Calculated properties

strontium magnesium nitride SrMg2N2 in Pnma by HSE06 → cell volume per atom 13.9 Å^3/atom
Hg5 O14 S4 in C2 by rev-vdW-DF2 → cell volume per atom 15.9 Å^3/atom
CaSnBi2 in I-42d by r2SCAN+rVV10 → cell volume per atom 38.5 Å^3/atom
hafnium vanadium nitride Hf3V4N8 in P6_3/mmc by r2SCAN → cell volume per atom 10.2 Å^3/atom
LiAgGa2Se4 in I-4 by HSE06+D3 → cell volume per atom 23.0 Å^3/atom
As1 Mg2 Na1 S4 Y2 in C2/m by r2SCAN → cell volume per atom 21.2 Å^3/atom
As2 Ca3 Li2 Mg3 Na1 Sb1 Te3 in P3m1 by r2SCAN → cell volume per atom 26.6 Å^3/atom
brannerite-type zinc metavanadate by r2SCAN → cell volume per atom 11.1 Å^3/atom [lab value: ZnV2O6 (C2): volume 11.07 Å³/atom (diffraction)]